With B3LYP, we obtain for scheelite-type SrMoO4 (I41/a) a highest phonon frequency as q → 0 including the nonanalytic term of 920 cm^-1.
Calculations on dipotassium tetraborate (K₂B₄O₇) (P1̄) with r2SCANh yield an a of 6.488 Å, a length of lattice vector b of 9.580 Å, a c lattice constant of 10.376 Å, a lattice angle α of 89.35 deg, a unit-cell angle β of 77.35 deg and a unit cell angle ∠(a, b) of 78.81 deg.
Calculations on Heusler Ru2HfSn (Fm-3m) with revPBE yield an a of 6.476 Å.
Calculations on cadmium silicon diphosphide chalcopyrite with HSE06+D3 yield an enthalpy of formation of -0.25 eV/atom. Experimentally, it has a formation enthalpy of -108.8 kJ/mol.
Calculations on Ag₂PdO₂ (silver palladium oxide) (Immm) with HSE06+D3 yield a calculated Eg of 1.11 eV.
Calculations on CsLu₇Se₁₁ (cesium lutetium selenide) (Cmce) with PBE0 yield an a of 16.066 Å, a length of lattice vector b of 13.949 Å and a c lattice constant of 19.645 Å. As measured, it has a = 15.849, b = 13.858, c = 19.509 Å (293 K, diffraction, on the paper's own axes).
With DFT-HSE06, we obtain for geikielite (MgTiO3) (R-3) a static εr of 18.0. Measurements on it find a static permittivity of 16.
Calculations on TlCl (Pm-3m) with DFT (LDA) yield a calculated Eg of 1.57 eV. As measured, it has a band gap of 3.25 eV (CsCl structure, 4.2 K, indirect, X6+ to R6-).